DFT results

[GGA-PBEsol] spinel CdGa2O4 (space group Fd-3m): cell volume per atom = 11.4 Å3/atom
[r2SCAN meta-GGA] Y6BiO12 (space group R-3), -3% biaxial strain in the (11-20) plane: cell volume per atom = 13.5 Å3/atom
[r2SCAN meta-GGA] CsGaTe2 (space group C2): cell volume per atom = 48.1 Å3/atom; vs measured: CsGaTe2 (C2/c): volume 38.40 Å³/atom (diffraction)
[HSE06+D3(BJ)] ordered In₁.₅Al₀.₅S₃ (space group Cm): cell volume per atom = 21.5 Å3/atom
[PET-MAD-S 1.6 (machine-learned potential)] ordered PbSe₀.₂₅S₀.₅Te₀.₂₅ (space group C2/m): cell volume per atom = 29.4 Å3/atom
[SG4] ordered Ba₀.₅Sr₀.₅Zn₂ (space group Immm): cell volume per atom = 25.6 Å3/atom
[GGA-PBEsol] Ga₃PNSb (space group Cm): cell volume per atom = 19.3 Å3/atom
[r2SCAN meta-GGA] Ag₃ScAs₂O₈ (space group C2/m), P = 8 GPa: cell volume per atom = 12.4 Å3/atom
[DFT-LDA] TlKRb₂I₄ (space group P2/m): cell volume per atom = 41.9 Å3/atom
[MACE-MPA-0 (machine-learned potential)] α-ZrBaP₂O₈: cell volume per atom = 15.8 Å3/atom
[MEAM (force field)] D1a Ni₄W, +2.4% [110] uniaxial strain: cell volume per atom = 11.7 Å3/atom; vs measured: unstrained Ni4W (I4/m): volume 11.67 Å³/atom (diffraction)
[DFT-LDA] Mo₃S₅Se (space group R3): cell volume per atom = 17.8 Å3/atom
[MACE-MPA-0+D3(BJ) (machine-learned potential)] Ba2BiSbO5 (space group P21): cell volume per atom = 18.4 Å3/atom
[GGA-PBEsol] MgAgAl4 (space group C2/m), +1.6% biaxial strain in the (001) plane: cell volume per atom = 17.3 Å3/atom
[PET-MAD-S 1.6+D3(BJ) (machine-learned potential)] Ga₃Hg₃TeSe₂I₃ (space group P31m): cell volume per atom = 30.5 Å3/atom
[HSE06 hybrid DFT] ordered Ba₁.₅Sr₀.₅PtI (space group Pm): cell volume per atom = 36.6 Å3/atom
[GGA-PBEsol] LiHg2AlSe4 (space group I-4), +2% biaxial strain in the (110) plane: cell volume per atom = 26.1 Å3/atom
[SevenNet-l3i5 (machine-learned potential)] Al₃CuCoIr (space group P4mm): cell volume per atom = 13.0 Å3/atom
[GGA-PBEsol] orthorhombic lithium magnesium nitride: cell volume per atom = 10.3 Å3/atom
[r2SCAN meta-GGA] ordered Cs₁.₅Rb₀.₅AuP (space group Pm): cell volume per atom = 34.3 Å3/atom
[GGA-PBEsol] Ga₃NAs₂ (space group I4̄m2), +0.5% biaxial strain parallel to (001): cell volume per atom = 18.4 Å3/atom
[GGA-PBEsol] AlB2-type chromium diboride: cell volume per atom = 7.4 Å3/atom; vs measured: volume 7.82 Å³/atom (diffraction)
[PET-OMat-S+D3(BJ) (machine-learned potential)] ScClI₂ (space group Cm): cell volume per atom = 40.0 Å3/atom
[HSE06+D3(BJ)] ordered PtS₀.₆SeTe₀.₄ (space group P3m1), -3% biaxial strain parallel to (0001) (remark: doubtful: it relaxed to a cell whose proportions differ from the given one's by over 8%): cell volume per atom = 19.1 Å3/atom
[r2SCAN+D3(BJ)-ATM] IBr3 (space group P-1), at 2 GPa: cell volume per atom = 31.1 Å3/atom
[PET-OMAD-S (machine-learned potential)] CuPd (space group P-6m2): cell volume per atom = 13.1 Å3/atom; vs measured: CuPd (Pm-3m): volume 13.34 Å³/atom (diffraction)
[SevenNet-l3i5 (machine-learned potential)] Mg2InN (space group R-3m): cell volume per atom = 17.5 Å3/atom
[GGA-PBEsol] PtVGe (space group P2₁/m), +3% biaxial strain parallel to (100): cell volume per atom = 14.6 Å3/atom
[PET-OMAD-S+D3(BJ) (machine-learned potential)] ordered W₀.₅Mo₀.₅S₂ (space group P6̄m2): cell volume per atom = 16.4 Å3/atom
[PET-OMAD-S (machine-learned potential)] 15R-zinc sulphide, +1.6% biaxial strain parallel to (0001): cell volume per atom = 19.7 Å3/atom; vs measured: unstrained ZnS (15-layer polytype, R3m): volume 19.85 Å³/atom (diffraction)
[r2SCAN meta-GGA] K2SnH6 (space group Fm-3m): cell volume per atom = 15.4 Å3/atom
[vdW-DF-cx] WSeTe (space group C2/m), -1% biaxial strain parallel to (100): cell volume per atom = 23.2 Å3/atom